## magnesium cyanamide (R-3m, #166)
the RPA on the volume (on r²SCAN's orbitals) results
volume by the RPA: 10.85 Å³ per atom

## Na4TeO5 (P-1)
the RPA on the volume (on PBEsol's orbitals) results
volume by the RPA: 12.26 Å³ per atom
experimental value: volume = 11.88 Å³/atom (diffraction)

## Co4Al5Si (C2/m, #12)
the RPA on the volume (on r²SCAN's orbitals) results
volume by the RPA: 13.48 Å³ per atom

## Ta2CrB2 (P4/mbm)
the RPA on the volume (on r²SCAN's orbitals) results
volume by the RPA: 11.29 Å³ per atom

## CaMoB3 (P2_1/m, #11)
the RPA on the volume (on r²SCAN's orbitals) results
volume by the RPA: 11.52 Å³ per atom

## kurnakovite (MgB3O3(OH)5·5H2O)
the RPA on the volume (on r²SCAN's orbitals) results
volume by the RPA: 7.78 Å³ per atom

## AgMg2GaSe4 (I-42m, #121)
the RPA on the volume (on r²SCAN's orbitals) results
volume by the RPA: 25.36 Å³ per atom

## Na3VO4 (Pmn21)
the RPA on the volume (on PBEsol's orbitals) results
volume by the RPA: 14.85 Å³ per atom

## NbNiH3 (Cmcm, #63)
the RPA on the volume (on r²SCAN's orbitals) results
volume by the RPA: 7.19 Å³ per atom

## SiPN3 (Pmn21)
the RPA on the volume (on r²SCAN's orbitals) results
volume by the RPA: 11.10 Å³ per atom

## zinc-blende BP (F-43m)
the RPA on the volume (on r²SCAN's orbitals) results
volume by the RPA: 11.65 Å³ per atom
experimental value: volume = 11.77 Å³/atom (diffraction)

## Be3(PO4)2·2H2O (C2/c, #15)
the RPA on the volume (on r²SCAN's orbitals) results
volume by the RPA: 9.08 Å³ per atom
experimental value: volume = 9.15 Å³/atom (diffraction)